formula & space group & case & method & remark & result & lab value \\
\hline
beta-B3Si & - & substitutional Rh impurity at the Si site (RhSi) (site 1 of 2), substituted fraction x = 1/8 & PBEsol & doubtful: the moment doesn't fit the electron count, so bands are partly filled on this k-mesh & calculated maximum bandgap in the neighbourhood of the Fermi energy 0.304 eV; calculated HOMO-LUMO gap 0.000 eV & undoped B3Si (Imma): band gap = 2.0 eV (diffuse reflectance) \\
RhTeCl & - & neutral Cl-on-Te antisite (ClTe) in a sheet, 36-atom cell, chemical potentials of the pure elements & r²SCAN+rVV10 & doubtful: it includes the strain energy of another functional's geometry & defect formation energy 0.78 eV & - \\
TaMn & Pm-3m & (110) slab, film 10.7 angstroms in thickness & LDA & doubtful: it includes the strain energy of another functional's geometry & E_surf 3.31 J/m² & - \\
Sc2Pt2In & P4/mbm & neutral Pt vacancy defect (VPt), simulation box of 30 atoms & r²SCAN+D3(BJ)+SOC & - & mean density of states in a window of roughly ±0.4 eV centred on E_F 0.603 states/eV per atom & - \\